With DFT (PBE), we obtain for Mg3AlGaO6 in R3m a computed smallest direct gap of 2.768 eV. Calculations on trigonal InScN2 in P3m1 with HSEsol yield a computed smallest direct gap of 2.446 eV. With revPBE, we obtain for rhombohedral Bi2Sb2S3Se3 in R3m (at 4 GPa) a computed smallest direct gap of 0.145 eV. Calculations on trigonal HgZn3S4 in P3m1 with GW (G0W0 from PBE) yield a computed smallest direct gap of 1.445 eV. With HSEsol, we obtain for monoclinic Mg2Hg2Se3Te in Pm a computed smallest direct gap of 0.909 eV. Calculations on tetragonal HfSiO4 in I41/amd (+2.4% uniaxial strain along [100]) with DFT (PBEsol) yield a computed smallest direct gap of 5.355 eV. With HSE06@PBE, we obtain for WMo3S5Se3 in Pm (+1% uniaxial strain along [010]) a computed smallest direct gap of 1.749 eV. With HSE06@PBE, we obtain for orthorhombic In6P5As in Pmm2 a computed smallest direct gap of 0.836 eV. With DFT (PBEsol), we obtain for hexagonal InAl2N3 in P63mc a computed smallest direct gap of 1.262 eV. With HSE03, we obtain for monoclinic MnPS3 in C2/m (-4.5% uniaxial strain along [100]) a computed smallest direct gap of 2.501 eV and a largest spin moment on one atom of 4.430 μB. Measurements on unstrained MnPS3 (monoclinic layered, antiferromagnetic, C2/m) find an ordered moment of 4.43 μB (for Mn, neutron powder diffraction). Measurements on unstrained MnPS3 (layered MPS3 structure, C2/m) find a band gap of 2.94 eV (5 K, optical). Calculations on cubic CO2 in Fd-3m with DFT-LDA yield a computed smallest direct gap of 3.952 eV. Calculations on tetragonal GeSi5N8 in I-4 (+3% biaxial strain in the (001) plane) with HSE06@PBE yield a computed smallest direct gap of 4.876 eV.